* (100) In3Ga2AlP6 surface in C2, no. 5, 6.0-Å-thick slab: PBEsol mean nearest-neighbour (NN) spacing 2.386 angstrom, film thickness measured between the outermost atomic centers 4.591 angstrom, shortest nearest-neighbor distance 2.321 angstrom
* palladium ditelluride (PdTe2), film with its surfaces parallel to the (10-10) planes, thickness: approx. 11 Å: WC E_vac − E_F 4.86 eV
* La2Y2Sc3AlO12 in P-4, no. 81: PBE calculated energy band gap 3.22 eV
* (010) CoPtNi surface in Imm2, no. 44, 3.6-Å-thick slab: PBEsol surface energy γ 2.56 J m⁻²
* (100) InAlN2 surface in Pna21, no. 33, 8.6-Å-thick slab: HSE06@PBE calculated smallest direct gap 2.194 eV [observed: Al0.5In0.5N (alloy, wurtzite, P63mc): optical gap 2.56 eV (film, sputtered on sapphire, degenerate n-type 10^20-10^21 cm-3, Burstein-Moss shifted)]
* Sb2SeTe2 in R3m, no. 160, 2D form, 1 monolayer: HSE06@PBE (remark: doubtful) ionisation energy 4.99 eV
* cubic BaZrO3 in Pm-3m: PBE calculated widest DOS gap near the Fermi level E_F 3.149 eV, calculated electronic gap between occupied and empty levels 3.149 eV [observed: band gap 5.0 eV (perovskite, powder, optical spectroscopy)]
* scandium phosphide (ScP) in P63/mmc, no. 194, (11-20)-oriented surface, 9.2-Å-thick slab: PBEsol mean nearest-neighbour (NN) spacing 2.556 angstrom, film thickness measured between the outermost atomic centers 7.569 angstrom, shortest nearest-neighbor distance 2.518 angstrom
* B2 cobalt aluminide: r2SCAN density of states within about 0.4 eV of the Fermi energy 0.437 states/eV per atom
* KSbSe2 in P2/c, no. 13: PBE harmonic mean of the directional hole effective masses 1.380 m0
* (110) elpasolite cesium sodium indium chloride surface, 7.4-Å-thick slab: HSE06@PBE conduction band minimum below the vacuum level 3.25 eV
* (10-10) Ga5AlN6 surface in P31m, no. 157, 14.4-Å-thick slab: PBEsol+D3 conduction band minimum below the vacuum level 3.89 eV